DFT results

When Zn2PdPt3Y2 (space group P3m1, No. 156) is calculated with rev-vdW-DF2, the density of states within about 0.2 eV of the Fermi energy is 0.391 states/eV per atom.
We ran HSE06 hybrid DFT on MgSnP2 (space group I-42d) and found that its crystallographic density D_x is 3.413 g/cm³, its mean nearest-neighbour (NN) spacing is 2.522 Å, its cell parameter a is 5.895 Å, its unit cell dimension c is 11.48 Å and its average nearest-neighbor distance around Mg (CN = 4) is 2.547 Å.
We ran HSE06 hybrid DFT on VTaSi2 (space group P2/m, No. 10) and found that its theoretical energy gap is 0.0 eV.
We ran PET-MAD-S 1.6+D3(BJ) (machine-learned potential) on ZnHgSi2P4 (space group I-4, No. 82) and found that its bulk modulus is 84 GPa.
When TiWGe4 (space group F222) is calculated with r2SCAN meta-GGA, the volume is 16 A^3/atom.
When RuNiLaGe2 (space group I-4m2, No. 119) is calculated with BLYP, the theoretical energy gap is 0.0 eV.
When ordered Mg0.75Zn0.25O (space group P-43m, No. 215) (pressurized to 16 GPa) is calculated with DFT (PBEsol), the theoretical energy gap is 3.1 eV.
When NbLuMg2O6 (space group R3, No. 146) is calculated with r2SCAN+D3(BJ) (remark: doubtful), the hole eff. mass (directional harmonic avg.) is 1.979 m_0.
When Hg2ZnCdSTe3 (space group Amm2, No. 38) ((001)-plane biaxial strain: -1.6%) is calculated with B3PW91, the theoretical min. direct gap is 0.992 eV.
When Fr6O2IBr (space group P-6m2) is calculated with r2SCAN+D3(BJ)-ATM (remark: doubtful: it includes the strain energy of another functional's geometry), the ΔE_f is -1.5 eV/atom.
When Al2NiPt (space group I-4m2, No. 119) is calculated with DFT (PBEsol), the ΔE_f is -0.8 eV/atom.
We ran B1WC on MgCN2 (magnesium carbodiimide) (space group P63/mmc, No. 194) and found that its theoretical energy gap is 4.9 eV.
Measurements on unstrained MoGe2 (Pnma) find a volume of 15.65 Å³/atom (diffraction). When β-molybdenum digermanide (under uniaxial strain of -1.6% in the [001] direction) is calculated with r2SCAN meta-GGA, the volume is 15 A^3/atom.
When NiSi (space group Pmmn) (+3% shear strain between [010] and [100]) is calculated with PET-MAD-S 1.6 (machine-learned potential), the lowest zone-center optical phonon frequency (negative if imaginary) is 173.7 cm-1.
When NiZrSi (space group P4/nmm, No. 129) is calculated with SCAN, the ΔE_f is -0.9 eV/atom.
We ran DFT (PBEsol) on Mg4SSe2Te (space group Pmm2) and found that its Debye temperature derived from elastic moduli is 236.4 K.
When CdKCsO2 (space group C2/m, No. 12) is calculated with MACE-MPA-0 (machine-learned potential), the G_H is 8.61 GPa, the E_Hill is 23.06 GPa, the polycrystalline Poisson's ratio ν (Hill average) is 0.339, the v_L (polycrystal) is 2.880 km s⁻¹, the transverse sound velocity v_t of the polycrystalline aggregate is 1.423 km s⁻¹ and the Debye temperature derived from elastic moduli is 163.3 K.
We ran DFT-LDA on MgCu (space group Cmcm) and found that its density of states within about 0.2 eV of the Fermi energy is 0.327 states/eV per atom and its mean Fermi velocity ⟨v_F⟩ is 9.515 10⁵ m/s.
We ran HSE06 hybrid DFT on L12 Ni3Cr and found that its net spin moment is 1.3 μB/atom.
We ran DFT (PBEsol) on MoCo5 (space group Cmmm) (on the lattice of MoPd5) (remark: doubtful) and found that its net spin moment is 1.0 μB/atom.
When Co2GdGe2 (space group I4/mmm, No. 139) is calculated with MACE-MPA-0 (machine-learned potential) (remark: not the ground state; without LO-TO splitting), the highest-frequency Γ mode without LO–TO splitting is 274 cm-1.
We ran r2SCAN+rVV10 on WMoOF8 (space group Cm, No. 8) and found that its volume is 15 A^3/atom.
When Ru3Ti2Ta (space group P4/mmm, No. 123) is calculated with OFR2, the volume is 15 A^3/atom.
We ran BEEF-vdW on AgLaAlCa (space group P4mm, No. 99) (lattice fixed to that of CaMgLaAg) (remark: doubtful) and found that its density of states within about 0.2 eV of the Fermi energy is 0.715 states/eV per atom and its mean Fermi velocity ⟨v_F⟩ is 2.538 10⁵ m/s.
When TaMo7 (space group Cmmm) is calculated with r2SCAN meta-GGA, the electron-phonon interaction constant lambda is 0.317 and the electronic MFP λ_e (T = 300 K) is 16.03 nm.
We ran mBEEF on CaZnAl4 (space group F-43m) and found that its density of states within about 0.2 eV of the Fermi energy is 0.428 states/eV per atom.
We ran DFT (PBEsol) on In2PdBa (space group Cmcm, No. 63) and found that its volume is 27 A^3/atom.
We ran DFT (PBEsol) on MgCs2C2O6 (space group R-3m, No. 166) (remark: doubtful: it relaxed to a cell whose proportions differ from the given one's by over 8%) and found that its volume is 15 A^3/atom.
When Zn3CdGeO6 (space group R3m, No. 160) (lattice fixed to that of CdZn3SnO6) is calculated with PBEsol0+SOC, the theoretical min. direct gap is 1.985 eV.
Experimentally, unstrained CdSe (P63mc) has a zone-centre TO phonon of 20.6 meV (300 K). When CdSe (cadmium(II) selenide) (space group Fm-3m, No. 225) (biaxially strained by +2.4% in the (110) plane, cell otherwise fixed) is calculated with HSE06 hybrid DFT (remark: without LO-TO splitting), the highest-frequency Γ mode without LO–TO splitting is 64 cm-1.
We ran r2SCAN meta-GGA on Al3PtRhRu (space group Amm2, No. 38) ((001)-plane biaxial strain: -1.5%) and found that its lowest zone-center optical phonon frequency (negative if imaginary) is 114.4 cm-1.
When Ga2AlP3 (space group C222) is calculated with DFT (PBEsol), the volume is 20 A^3/atom.